{"compound": "Ca4 Ir1 O6", "space_group": "R-3c, #167", "method": "mBEEF", "maximum spin magnetic moment on a single atom [μ_B]": 0.598, "experiment": "ordered moment 0.42 μB (for Ir, taking the moments' arrangement from a calculation, at 4 K, by neutron diffraction, on a powder)"}
{"compound": "ordered Rb0.75K0.25GaH", "space_group": "Pm, #6", "method": "PBEsol", "mean atomic volume [Å³ per atom]": 22.9}
{"compound": "FePtCu2", "space_group": "P4mm", "system": "(110) surface, 9.5 Å film", "method": "HSE06", "remark": "doubtful: it includes the strain energy of another functional's geometry", "E_surf [J/m2]": 1.68}
{"compound": "Fe15Si", "space_group": "Pm-3m", "system": "neutral Fe vacancy (site 2 of 4), 32-atom cell, Fe-rich", "method": "PBEsol", "ΔEf [eV]": 2.30}
{"compound": "ordered Rb0.5K1.5CuAs", "space_group": "Pm, #6", "system": "neutral interstitial H atom, 32-atom supercell", "method": "PBEsol", "calculated largest Eg near the Fermi energy [eV]": 0.434, "calculated HOMO-LUMO energy gap ΔEHL [eV]": 0.000}
{"compound": "Ca8 In2 Pt1(001) surface", "space_group": "C2/m, #12", "system": "13.5 Å thick film", "method": "PBEsol", "calculated band-gap energy [eV]": 0.00}
{"compound": "InGa3As2Sb2", "space_group": "Cmm2", "method": "GAM", "B0 [GPa]": 41}
{"compound": "Ag1 Pd9 Pt2", "space_group": "P4/mmm, #123", "system": "neutral interstitial O atom, 24-atom supercell", "method": "LDA", "near-Fermi-level density of states (DOS, window half-width ≈ 0.4 eV) [states/eV per atom]": 1.429}
{"compound": "Co1 Fe2 Pt1", "space_group": "I-4m2, #119", "system": "neutral vacancy on the Fe sublattice (site 2 of 2), 36-atom supercell, referenced to the pure elements", "method": "PBEsol", "ΔEf [eV]": 1.69}
{"compound": "CrB-type MnB", "system": "Lu atom occupying a Mn lattice site, dopant: Lu, 8.33%", "method": "HSE06", "near-Fermi-level density of states (DOS, window half-width ≈ 0.4 eV) [states/eV per atom]": 0.329, "spin polarization near the Fermi level [%]": -20.82, "total spin moment per cell [μ_B]": 35.77, "maximum spin magnetic moment on a single atom [μ_B]": 3.571}
{"compound": "ordered K0.4Li0.6Br(010) surface", "space_group": "C2/m, #12", "system": "6.3 Å thick film", "method": "HSE06", "calculated band-gap energy [eV]": 4.95}
{"compound": "V5InC2", "space_group": "Immm", "method": "r2SCAN", "B0 [GPa]": 213}
{"compound": "Co3 Ir1", "space_group": "P-6m2, #187", "method": "r2SCAN", "remark": "doubtful: it includes the strain energy of another functional's geometry", "formation energy [eV/atom]": 0.05}
{"compound": "Fe4 Ni3 Rh1", "space_group": "Pmma, #51", "system": "Co atom occupying a Ni lattice site (site 3 of 3), 1 out of 12", "method": "r2SCAN", "near-Fermi-level density of states (DOS, window half-width ≈ 0.4 eV) [states/eV per atom]": 0.776, "spin polarization near the Fermi level [%]": -57.76, "total spin moment per cell [μ_B]": 56.98, "maximum spin magnetic moment on a single atom [μ_B]": 2.943}
{"compound": "ordered In2S0.5SeTe1.5", "space_group": "Cm, #8", "system": "Mg atom occupying an In lattice site (next to 5 Te), 1 out of 12", "method": "r2SCAN+D3(BJ)", "near-Fermi-level density of states (DOS, window half-width ≈ 0.4 eV) [states/eV per atom]": 0.228}
{"compound": "Cl6 Cs2 Pb1(10-10) surface", "space_group": "P-3m1, #164", "system": "12.6 Å thick film", "method": "HSE06", "average nearest-neighbour interatomic distance [Å]": 2.764, "film thickness measured between the outermost atomic centers [Å]": 10.55, "closest atom–atom distance [Å]": 2.503}
{"compound": "In4 Mg9", "space_group": "I4/m, #87", "method": "HSE06", "near-Fermi-level density of states (DOS, window half-width ≈ 0.4 eV) [states/eV per atom]": 0.332}
{"compound": "Mo1 Si2 Zr3", "space_group": "Pmc21, #26", "system": "neutral vacancy on the Zr sublattice (site 3 of 3), 24-atom supercell, referenced to the pure elements", "method": "LDA", "remark": "doubtful: it includes the strain energy of another functional's geometry", "ΔEf [eV]": 3.79}
{"compound": "Fe5Rh3", "space_group": "Im-3m", "method": "PBEsol", "polycrystalline longitudinal sound velocity [km s⁻¹]": 6.014, "shear sound speed (polycrystalline) [km s⁻¹]": 3.185, "θD from elastic constants [K]": 454.6}
{"compound": "Cu1 In4 Pd2(10-11) surface", "space_group": "R-3m, #166", "system": "10.9 Å thick film", "method": "PBEsol", "E_surf [J/m2]": 0.81}
{"compound": "Rh5 Si1 Zn4(110) surface", "space_group": "P4/mmm, #123", "system": "4.2 Å thick film", "method": "HSE06", "remark": "doubtful", "near-Fermi-level density of states (DOS, window half-width ≈ 0.2 eV) [states/eV per atom]": 0.514}
{"compound": "F2 Mn1 Sr2 Te2", "space_group": "P-4m2, #115", "method": "HSE06", "calculated largest Eg near the Fermi energy [eV]": 2.620, "calculated HOMO-LUMO energy gap ΔEHL [eV]": 2.620, "maximum spin magnetic moment on a single atom [μ_B]": 4.566}
{"compound": "BaSrBi2O6", "space_group": "Cm", "method": "PET-OMat-S (machine-learned potential)", "remark": "doubtful: the cell and its end members may not have kept one structure", "ΔE_mix vs. C2/m BaBiO3 and C2/m SrBiO3 [meV atom⁻¹]": 5.190}
{"compound": "F6 Li2 W1", "space_group": "P-31m, #162", "system": "neutral interstitial H atom, 27-atom supercell", "method": "PBEsol", "remark": "doubtful: the average over energy may be far from the value at the Fermi level itself, and can even change the other way", "near-Fermi-level density of states (DOS, window half-width ≈ 0.4 eV) [states/eV per atom]": 0.868}